Computed values

PtBe (Cmcm), (001) surface by DFT-PBE => surface energy 1.65 J/m2
La2Ti2Ge2H3 (I4/mmm) by r2SCAN+rVV10 => net magnetic moment 0.00 μB/atom
Pb2(BO3)Br (P321) by DFT-HSE06 => computed least direct gap 4.38 eV; vs expt.: band gap 3.33 eV (UV absorption edge)
NaBa3Nd8Pd4O20 (I4) by DFT-r2SCAN => formation energy -2.75 eV/atom